Simulation summary

When TiNiGa (P-62m, #189) is calculated with r2SCAN, the formation energy is -0.58 eV/atom.

We ran r2SCAN on ZrNiBe2 (P21/m, #11) (no spin) and found that its formation energy is -0.30 eV/atom.

We ran r²SCAN+rVV10 on ThGeTe (P4/nmm, #129) and found that its formation energy is -1.11 eV/atom.

We ran r2SCAN on Ti2V2O9 (R-3m, #166) and found that its formation energy is -2.83 eV/atom.

We ran r²SCAN+rVV10 on Tl2CdSe4 (I-4, #82) and found that its formation energy is -0.38 eV/atom.

When CsCoScSe3 (Cmcm, #63) is calculated with r²SCAN+rVV10, the formation energy is -1.38 eV/atom.

We ran r²SCAN+rVV10 on tetragonal MnCuAs (P4/nmm, #129) and found that its formation energy is -0.25 eV/atom.

As measured, LiAlO2 (P41212) has a formation enthalpy of -1190 kJ/mol (298 K, Kubaschewski's thermochemical tables). When orthorhombic β-LiAlO2 is calculated with r2SCAN, the formation energy is -2.96 eV/atom.